Computed values

Ba2Nb2O7 (C2/m, no. 12) (at 8 GPa) was studied in BEEF-vdW, where its cell volume per atom equals 16.0 Å³ per atom.
ZrNbRu2 (Fm-3m, no. 225) was studied in hybrid DFT (HSE06), where its cell volume per atom equals 16.3 Å³ per atom.
Pd3MgIn2 (P-3m1, no. 164) was studied in OFR2, where its cell volume per atom equals 16.6 Å³ per atom.
B8 aluminium arsenide was studied in DFT (r2SCAN), where its cell volume per atom equals 18.1 Å³ per atom. Experiment gives AlAs (F-43m) a volume of 22.67 Å³/atom (diffraction).